Simulation summary

With GGA-PBEsol, we obtain for SrLiBi (space group I4₁md) a calculated smallest direct gap of 0.500 eV.

With SCAN0, we obtain for 1T-SnSe₂ (space group P3̄m1) (applied [112̄0]–[0001] shear of +3.38%) a calculated smallest direct gap of 2.786 eV. In experiments on unstrained SnSe2 (CdI2 type, P-3m1), the smallest direct gap is 1.62 eV (single crystal, 300 K, forbidden direct transitions, optical absorption edge).

Calculations on NbIrSn (space group F-43m) (-1.6% biaxial strain in the (001) plane) with LDA yield a calculated smallest direct gap of 0.916 eV.

Calculations on scheelite LaNbO₄ (ε_[001] = -1.5%, uniaxial) with HISS+SOC yield a calculated smallest direct gap of 6.629 eV. Measurements on unstrained LaNbO4 (monoclinic fergusonite, C2/c) find a band gap of 4.35 eV (powder, UV-vis diffuse reflectance).

With r²SCAN, we obtain for HfO2 (space group P42/nmc) (at 7.5 GPa) a calculated smallest direct gap of 5.393 eV. In the lab, HfO2 (monoclinic, P21/c) at ambient pressure shows a smallest direct gap of 5.61 eV (powder, 300 K, diffuse reflectance).

With r²SCAN, we obtain for LaSnSbO6 (space group P312) a calculated smallest direct gap of 4.155 eV.

With HSE, we obtain for LiTiRuP (space group F4̄3m) a calculated smallest direct gap of 2.442 eV.

Calculations on Y2Ge2O7 (space group C2/m) (+1% biaxial strain in the (001) plane) with DD-RSH-CAM yield a calculated smallest direct gap of 7.854 eV.

Calculations on KAgO₂ (space group C2/c) (under biaxial strain of +1% in the (001) plane) with DD-r2SCANH yield a calculated smallest direct gap of 4.336 eV.

Calculations on Cu₂Al₂S₂TeSe (space group P1) with B3PW91 yield a calculated smallest direct gap of 2.655 eV.

Calculations on BaMgAsF (space group P4/nmm) (fixed BaMgPF cell) with HSE yield a calculated smallest direct gap of 2.221 eV.

With OFR2, we obtain for Li₂O (space group P4₂/mnm) a calculated smallest direct gap of 3.644 eV.